crystal  space group  case  experiment  theory  average volume per atom [A^3/atom]
BaCaSbF  P4/nmm  -  -  DFT (r2SCAN)  29.7
Ba2Ir2CoRhB4  C222  -  -  HSEsol  16.6
MgAg2Al2  C2/m  -  -  SCAN+rVV10  17.0
Mg4LaY  F-43m  -  -  DFT (r2SCAN)  27.2
BaAg2SiS4  I222  -  -  DFT (PBEsol)  22.2
Fr2AsCl5  I4mm  -  -  r2SCAN+SOC  36.8
MgNi2AsP  Fmm2  -  -  hybrid DFT (HSE06)  14.1
Sr4Ir4AlGaSi2  I4mm  -  -  r2SCAN-L  23.4
Bi2O2Se (bismuth oxyselenide)  I4/mmm  uniaxially strained by +1% along [100]  unstrained Bi2O2Se (I4/mmm): volume 18.49 Å³/atom (diffraction)  AM05  18.4
LiMgPtSn  F-43m  -  volume 16.36 Å³/atom (diffraction)  HISS  16.5
Mg2Cd2STe3  Cm  -2.4% biaxial strain in the (001) plane  -  BEEF-vdW  32.2
Sc3InO  Pm-3m  -  -  vdW-DF3-opt2  17.1